BaPtSn (P-6m2, #187) | DFT (PBEsol) | density of electronic states g(E) within roughly 0.2 eV on either side of the Fermi level 0.801 states/eV per atom | Fermi-surface average of v_F 4.285 10⁵ m/s
ScRhTe (F-43m) | PBEsol on HSE06 bands + spin-orbit coupling | direction-averaged μ_e at 300 K 132.6 cm2/V·s | μ_h (300 K, directional average) 558.6 cm2/V·s
BaAl2Te4 (I422) | BEEF-vdW | mean atomic volume 37.1 Å³ per atom [expt.: BaAl2Te4 (P4/nbm): volume = 34.77 Å³/atom (diffraction)]
CsAlTe2 (Ama2, #40) | DFT (r2SCAN) | m_e* 0.68 mₑ
Al2ZrN2 (R-3m) | optB88-vdW | mean atomic volume 11.8 Å³ per atom
LuTaN2 (P63/mmc, #194) | SevenNet-0 (machine-learned potential) | mean atomic volume 11.7 Å³ per atom
Mo2RuIr5Al4 (I4/mmm) | DFT (r2SCAN) | lowest zone-centre optic mode frequency (negative when imaginary) 101.9 cm⁻¹
Ir3Ni (P-6m2) | DFT (r2SCAN) | mean atomic volume 13.5 Å³ per atom
AlRhH6 (R-3m) | PBEsol+SOC | calculated bandgap 0.00 eV
Ni5GeSi (P4/mmm, #123) | hybrid DFT (HSE06) | mean atomic volume 11.4 Å³ per atom
ZnTiF6 (R-3, #148) | DFT (r2SCAN) | enthalpy of formation -3.29 eV per atom
ordered CdS0.2Se0.2Te0.6 (Cm, #8) | DFT (r2SCAN) | mean Cd–neighbor distance (4 nearest neighbors) 2.746 Å
orthorhombic LaScO3 (Pnma, #62), uniaxially strained by +2.4% along [010] | r²SCAN+D3(BJ)-ATM | calculated bandgap 4.51 eV [expt.: unstrained LaScO3 (Pnma): band gap = 6.0 eV (onset of optical conductivity)]
Cu2PbSeTe2 (Cmc21, #36) | DFT (r2SCAN) | density of electronic states g(E) within roughly 0.4 eV on either side of the Fermi level 0.642 states/eV per atom
cubic Sr2Si (Fm-3m, #225), -1.6% equibiaxial strain in (001) | DFT (r2SCAN) | density ρ 3.122 g/cm³ | mean nearest-neighbor separation 3.275 Å | min. Sr–1NN distance 3.275 Å | maximum first-shell bond length around strontium 3.275 Å | ε_zz (z normal to the (001) plane) 0.550 %
LaScInN3 (Imm2), on the lattice of YScInN3 | DFT (PBEsol) | calculated bandgap 0.64 eV